With r2SCAN, we obtain for ordered Sn0.5Si0.5O2 (Cmmm, orthorhombic) a theoretical minimum vertical band gap of 3.022 eV.
Calculations on α-Bi2SeO5 (-0.8% strain applied along the [001] axis) with HSE12+SOC yield a theoretical minimum vertical band gap of 4.121 eV.
As measured, CsK2Sb (Fm-3m) has a band gap of 1.0 eV. Calculations on CsK2Sb (Fm-3m) with HSE06 yield a theoretical minimum vertical band gap of 1.593 eV.
Calculations on HfZrO4 (Cmmm) (at 12 GPa) with LDA yield a theoretical minimum vertical band gap of 3.855 eV.
With QSGW, we obtain for KSrAs (F-43m) (on the lattice of KSrP) a theoretical minimum vertical band gap of 2.724 eV.
In the lab, unstrained ZrO2 (monoclinic, P21/c) shows a smallest direct gap of 5.3 eV (electron energy loss spectroscopy). Calculations on ZrO2 (Pca21, orthorhombic) ((010) in-plane biaxial strain of +0.5%) with r2SCAN yield a theoretical minimum vertical band gap of 4.493 eV.
With LDA, we obtain for ordered Mg0.5Zn0.5Te (P-4m2, tetragonal) (-2.25% biaxial strain in (001), no Poisson relaxation) a theoretical minimum vertical band gap of 1.828 eV.
Calculations on K2TiO3 (Imm2) with LDA yield a theoretical minimum vertical band gap of 3.277 eV.
Calculations on Mg2GaBiO6 (R3, rhombohedral) with HSE06 yield a theoretical minimum vertical band gap of 2.968 eV and an orientationally averaged effective hole mass (harmonic average) of 1.734 m_0.
With B3PW91, we obtain for ordered Mg0.5Cd0.5Te (P-4m2, tetragonal) a theoretical minimum vertical band gap of 2.608 eV.
With r2SCANh, we obtain for CuPO4 (I-4, tetragonal) a theoretical minimum vertical band gap of 1.815 eV.
Calculations on Mg3ZnO4 (P4/mmm) (-4.5% uniaxial strain along [100]) with vdW-DF-cx yield a theoretical minimum vertical band gap of 3.562 eV.
With r2SCAN, we obtain for HfZrTiS6 (P312, trigonal) (in the HfZrTiSe6 lattice) a theoretical minimum vertical band gap of 1.354 eV.
Calculations on B2NP (P-4m2, tetragonal) with AM05 yield a theoretical minimum vertical band gap of 0.314 eV.
Calculations on Al4N3P (I-42m, tetragonal) with r2SCAN yield a theoretical minimum vertical band gap of 1.769 eV.
With HSE06+D3(BJ), we obtain for TiSnS2Se2 (P-3m1, trigonal) (in the TiPtS2Se2 lattice) (remark: doubtful: the gap is so narrow that the bands may be crossed or inverted) a theoretical minimum vertical band gap of 0.496 eV.
With LDA (VWN), we obtain for ThCdNAs (R-3m, rhombohedral) a theoretical minimum vertical band gap of 0.438 eV.
With HSE06, we obtain for ordered Mg0.5Hg0.5S (C2/m, monoclinic) a theoretical minimum vertical band gap of 3.160 eV.
Calculations on Be3Zn2SeTe4 (R3m, rhombohedral) with HSE06 yield a theoretical minimum vertical band gap of 2.207 eV.
When ZnSnO3 (R-3) is measured, the band gap is 3.7 eV (powder, optical absorption). With evGW0@r2SCAN, we obtain for ZnSnO3 (Amm2, orthorhombic) a theoretical minimum vertical band gap of 2.768 eV.
Calculations on GaAl6As7 (R3m, rhombohedral) with PBEsol+D3(BJ) yield a theoretical minimum vertical band gap of 1.421 eV.
With r2SCAN, we obtain for K4InI3Br2 (C2/m, monoclinic) (+2% strain applied along the [010] axis) a theoretical minimum vertical band gap of 3.081 eV.
With optB88-vdW, we obtain for BaSrMgTe3 (Cmcm) a theoretical minimum vertical band gap of 1.819 eV.
With HSE06, we obtain for ordered Ge0.125Si0.875 (Pmm2, orthorhombic) (+2% strain applied along the [001] axis) a theoretical minimum vertical band gap of 1.374 eV.
With rVV10, we obtain for PS (C2/c, monoclinic) a theoretical minimum vertical band gap of 1.864 eV.
With HSE06, we obtain for ordered Mg0.6Zn0.4O (I4/mmm, tetragonal) a theoretical minimum vertical band gap of 4.871 eV.
With HISS+SOC, we obtain for Y3H3I2ClBr3 (Cm, monoclinic) a theoretical minimum vertical band gap of 4.814 eV.
Calculations on SrSnSeO6 (P312, trigonal) with HSE06 yield a theoretical minimum vertical band gap of 4.314 eV.
As measured, In2S3 (β, I41/amd) has a smallest direct gap of 2.03 eV (300 K, optical). Calculations on In2S3 (Pbcn) with HSE06 yield a theoretical minimum vertical band gap of 1.494 eV.
With DD-r2SCANH, we obtain for In2Se5S (P1) (+1% uniaxial strain along [001]) a theoretical minimum vertical band gap of 1.673 eV.
Experiment gives Kr (Fm-3m) a band gap of 11.6 eV (exciton series limit in absorption and reflection). With r2SCAN+D3(BJ), we obtain for Kr (Pm-3n, cubic) a theoretical minimum vertical band gap of 7.800 eV.
With HISS, we obtain for In3Ga2AsSb4 (R3m) a theoretical minimum vertical band gap of 0.311 eV.